Simulation summary

When SrCu$_{2}$B$_{2}$O$_{6}$ (I4/mcm) is calculated with PBE (remark: not the ground state), the V/N is 13 Å^3/atom. In the lab, it shows a volume of 12.25 Å³/atom (diffraction).

We ran PBEsol on Ti$_{5}$SiN$_{8}$ (F$\bar{4}$3m) (+1% (001) biaxial strain) and found that its average electron effective mass is 0.24 m_e.

We ran LDA on Ga$_{3}$P$_{2}$As (P3m1) and found that its V/N is 21 Å^3/atom.

We ran LDA on cassiterite (SnO$_{2}$) (-0.75% (110) biaxial strain) and found that its V/N is 12 Å^3/atom. Measurements on unstrained SnO2 (P42/mnm) find a volume of 11.92 Å³/atom (diffraction).

When TiCoRu3Si10 (R3m) is calculated with PET-OMat-S (machine-learned potential), the compression modulus is 148 GPa.

When Sr$_{2}$TiSnO$_{6}$ (P4/mmm) (under an applied pressure of 8 GPa) is calculated with HSE06+D3(BJ)-ATM, the calculated bandgap energy is 3.6 eV.

When RbOs$_{2}$O$_{6}$ (Fd$\bar{3}$m) is calculated with PBEsol, the V/N is 15 Å^3/atom. As measured, RbOs2O6 (Fd-3m) has a volume of 14.37 Å³/atom (300 K, diffraction).

We ran r2SCAN on Ge2Au2Te5 (P-3m1) (P-3m1 order with 14% unlike pairs) and found that its density of electronic states g(E) within roughly 0.4 eV on either side of the Fermi level is 0.440 states/eV per atom.

We ran PBE on Ba3SrBi2 (Immm) (-1.5% biaxial strain in the (010) plane) and found that its density of electronic states g(E) within roughly 0.2 eV on either side of the Fermi level is 0.506 states/eV per atom, its elastic strain energy is 3.336 meV/atom and its average in-plane stress (σ$_{xx}$ + σ$_{yy}$)/2 (tensile > 0) is -0.759 GPa.

When CuY3S3TeSe (P-6) is calculated with PBEsol (remark: without LO-TO splitting), the top zone-centre optical mode is 364 cm-1.

We ran GFN1-xTB (tight binding) on AlB$_{3}$N$_{4}$ (Imm2) (under an applied pressure of 4 GPa) (remark: doubtful) and found that its orientationally averaged effective hole mass (harmonic average) is 1.304 m_e.

When wurtzite AlSb (P63mc) is calculated with PBEsol, the calculated smallest direct gap is 0.954 eV. When AlSb (zincblende, F-43m) is measured, the smallest direct gap is 2.3 eV (0 K, at zone centre).

We ran rev-vdW-DF2 on Pb4SnSe4Te (R3m) (-2.25% biaxial strain in the (0001) plane, other dimensions held) and found that its elastic strain energy is 10.90 meV/atom and its average in-plane stress (σ$_{xx}$ + σ$_{yy}$)/2 (tensile > 0) is -2.682 GPa.

We ran PBEsol on PbZr$_{2}$CGe$_{2}$ (I$\bar{4}$m2) and found that its theoretical density is 6.922 g/cm3, its mean distance to the closest neighbouring atom is 2.480 Å, its a-axis lattice constant is 3.285 Å, its c-axis length is 24.32 Å and its Pb-site bond length averaged over the 4 nearest neighbours is 3.015 Å.

When HfTa (P$\bar{3}$m1) is calculated with PBE+D3(BJ)-ATM+SOC, the V/N is 20 Å^3/atom.

We ran MACE-MPA-0 (machine-learned potential) on TiTa$_{8}$AlC$_{6}$ (P$\bar{6}$m2) and found that its softest optical mode frequency at q = 0 (negative if unstable) is 29.81 cm-1.

When TiC (Fm-3m) (on the lattice of TiN) is calculated with PBEsol, the density of electronic states g(E) within roughly 0.2 eV on either side of the Fermi level is 0.143 states/eV per atom, the Voigt–Reuss–Hill shear modulus is 219.0 GPa, the aggregate Young's modulus Y (VRH) is 541.2 GPa, the stiffness matrix element C11 is 719.1 GPa, the stiffness matrix element C12 is 152.2 GPa and the stiffness matrix element C44 is 184.1 GPa. Experimentally, unstrained TiC (Fm-3m) has a shear modulus of 188.51 GPa, a Young's modulus of 450 GPa, a C11 of 512 GPa (single crystal) and a C12 of 110 GPa (single crystal). Experimentally, unstrained TiC (halite, Fm-3m) has a C44 of 178 GPa (single crystal).

We ran PBEsol on CoNiSi4 (P4/mmm) (-2% uniaxial strain along [001]) and found that its density of electronic states g(E) within roughly 0.2 eV on either side of the Fermi level is 0.184 states/eV per atom.

When BaHfS$_{3}$ (P4mm) is calculated with PET-OMAD-S+D3(BJ) (machine-learned potential), the V/N is 24 Å^3/atom.

We ran PBE on Ag3CuCo2Sn2 (Amm2) (remark: doubtful) and found that its density of electronic states g(E) within roughly 0.2 eV on either side of the Fermi level is 0.704 states/eV per atom.

We ran PET-OMat-S (machine-learned potential) on AlGaAs2 (P-4m2) (+1.6% biaxial strain in the (001) plane) and found that its V/N is 24 Å^3/atom.

We ran GLLB-SC on 6H-SiC (P6$_{3}$mc) (biaxially strained by +4.5% in the (0001) plane, cell otherwise fixed) and found that its average electron effective mass is 0.42 m_e. Measurements on unstrained SiC (6H, P63mc) find an electron mass of 0.69 m_e.

When Pb$_{5}$S$_{2}$Se$_{3}$ (R$\bar{3}$m) (uniaxial [11$\bar{2}$0] strain of +1%) is calculated with LDA, the elastic strain energy is 0.544 meV/atom and the uniaxial stress σ (positive in tension) is 0.671 GPa.

When Ag4CuNiSn2 (Pm) (-1.2% biaxial strain in the (001) plane) is calculated with MACE-MPA-0 (machine-learned potential), the V/N is 17 Å^3/atom.